{"formula": "B1 ZrN", "xc": "PW91", "second-order elastic constant C44 [GPa]": 120.7, "measured": "C44 = 138 GPa (295 K, neutron scattering)"}
{"formula": "SnPbSi6", "sg": "R3m", "case": "on the lattice of SnGeSi6", "xc": "MACE-MPA-0 (machine-learned potential)", "second-order elastic constant C44 [GPa]": 21.20, "ν_VRH": 0.325, "speed of sound (longitudinal, polycrystalline) [km/s]": 4.534, "speed of sound (shear waves, polycrystal) [km/s]": 2.311, "Debye temperature from elastic constants [K]": 273.4}
{"formula": "In2Ga3AlN6", "sg": "P3m1", "xc": "GFN1-xTB (tight binding)", "second-order elastic constant C44 [GPa]": 34.30, "ν_VRH": 0.301, "estimated Vickers hardness (empirical correlation) [GPa]": 6.240, "speed of sound (longitudinal, polycrystalline) [km/s]": 5.209, "speed of sound (shear waves, polycrystal) [km/s]": 2.781, "Debye temperature from elastic constants [K]": 381.6}
{"formula": "AuGa2", "sg": "Fm-3m", "xc": "optB88-vdW", "second-order elastic constant C44 [GPa]": 18.70, "ν_VRH": 0.399, "speed of sound (longitudinal, polycrystalline) [km/s]": 3.038, "speed of sound (shear waves, polycrystal) [km/s]": 1.246, "Debye temperature from elastic constants [K]": 154.7, "measured": "Debye temperature = 192 K (CaF2 type, calorimetric, from 1.4-4.2 K heat capacity, low-temperature calorimetry)"}
{"formula": "cubic Ni2 Si1 Zn1", "sg": "Fm-3m", "case": "using the Ni2ZnGe cell parameters", "xc": "DFT (PBEsol)", "second-order elastic constant C44 [GPa]": 65.41, "maximum spin magnetic moment on a single atom [μ_B]": 0.000, "ν_VRH": 0.383, "speed of sound (longitudinal, polycrystalline) [km/s]": 5.214, "speed of sound (shear waves, polycrystal) [km/s]": 2.267, "Debye temperature from elastic constants [K]": 335.6}
{"formula": "tetragonal Al3 As1 P2", "sg": "I-4m2", "xc": "MACE-MPA-0+D3(BJ) (machine-learned potential)", "second-order elastic constant C44 [GPa]": 58.97, "ν_VRH": 0.318, "estimated Vickers hardness (empirical correlation) [GPa]": 6.232, "speed of sound (longitudinal, polycrystalline) [km/s]": 7.323, "speed of sound (shear waves, polycrystal) [km/s]": 3.786, "Debye temperature from elastic constants [K]": 457.8}
{"formula": "InAl2NP2", "sg": "P3m1", "xc": "DFT (PBE)", "remark": "doubtful", "second-order elastic constant C44 [GPa]": 34.58, "ν_VRH": 0.321, "estimated Vickers hardness (empirical correlation) [GPa]": 5.246, "speed of sound (longitudinal, polycrystalline) [km/s]": 6.071, "speed of sound (shear waves, polycrystal) [km/s]": 3.119, "Debye temperature from elastic constants [K]": 390.0}
{"formula": "Cu", "sg": "Fm-3m", "xc": "PBE+rVV10L", "second-order elastic constant C44 [GPa]": 83.70, "ν_VRH": 0.338, "speed of sound (longitudinal, polycrystalline) [km/s]": 4.946, "speed of sound (shear waves, polycrystal) [km/s]": 2.445, "Debye temperature from elastic constants [K]": 358.8, "measured": "C44 = 75 GPa (cubic, single crystal, 298 K), Poisson's ratio = 0.33 (fcc, polycrystal), longitudinal speed of sound = 4.7 km/s (polycrystal, 293 K), transverse speed of sound = 2270 m/s (298 K, rolled), Debye temperature = 315 K (3-layer polytype, calorimetric, fitted where Cm = half of 3R)"}
{"formula": "wurtzite InN", "sg": "P63mc", "xc": "optB88-vdW", "remark": "doubtful", "second-order elastic constant C44 [GPa]": 45.03, "ν_VRH": 0.318, "estimated Vickers hardness (empirical correlation) [GPa]": 7.765, "speed of sound (longitudinal, polycrystalline) [km/s]": 5.368, "speed of sound (shear waves, polycrystal) [km/s]": 2.772, "Debye temperature from elastic constants [K]": 366.8, "measured": "Vickers hardness = 11.2 GPa, Debye temperature = 660 K (wurtzite, calorimetric, calorimetry); InN (P63mc): C44 = 55 GPa (film, grazing-incidence inelastic x-ray scattering)"}
{"formula": "PdFe", "sg": "R-3m", "xc": "EAM (force field)", "second-order elastic constant C44 [GPa]": 46.02, "ν_VRH": 0.361, "speed of sound (longitudinal, polycrystalline) [km/s]": 4.888, "speed of sound (shear waves, polycrystal) [km/s]": 2.282, "Debye temperature from elastic constants [K]": 323.1}
{"formula": "tetragonal C1 Ga3 Ni9", "sg": "P4/mmm", "xc": "PET-OMat-S (machine-learned potential)", "second-order elastic constant C44 [GPa]": 83.50}
{"formula": "tetragonal Ba1 O6 Pb1 Sn2", "sg": "P4/mmm", "xc": "SevenNet-l3i5 (machine-learned potential)", "second-order elastic constant C44 [GPa]": 80.21}
{"formula": "rhombohedral Cr3 Ge2 Mo3", "sg": "R32", "xc": "PET-OMat-S (machine-learned potential)", "second-order elastic constant C44 [GPa]": 110.7, "ν_VRH": 0.307, "speed of sound (longitudinal, polycrystalline) [km/s]": 6.502, "speed of sound (shear waves, polycrystal) [km/s]": 3.432, "Debye temperature from elastic constants [K]": 477.7}
{"formula": "cubic Pt", "sg": "Fm-3m", "xc": "DFT (PBE)", "second-order elastic constant C44 [GPa]": 76.69, "ν_VRH": 0.384, "speed of sound (longitudinal, polycrystalline) [km/s]": 4.030, "speed of sound (shear waves, polycrystal) [km/s]": 1.750, "Debye temperature from elastic constants [K]": 235.3, "measured": "C44 = 76.5 GPa (single crystal, 300 K), Poisson's ratio = 0.39 (fcc, 293 K), longitudinal speed of sound = 3.96 km/s (polycrystal, 293 K), transverse speed of sound = 1.67 km/s (298 K), Debye temperature = 233 K (calorimetric)"}
{"formula": "cubic N4 Sn3", "sg": "I-43d", "xc": "revPBE+D3(BJ)", "second-order elastic constant C44 [GPa]": 31.72}
{"formula": "In5PSb4", "sg": "R3m", "xc": "PET-OMAD-S (machine-learned potential)", "second-order elastic constant C44 [GPa]": 17.99, "ν_VRH": 0.300, "estimated Vickers hardness (empirical correlation) [GPa]": 3.073, "speed of sound (longitudinal, polycrystalline) [km/s]": 3.580, "speed of sound (shear waves, polycrystal) [km/s]": 1.914, "Debye temperature from elastic constants [K]": 199.1}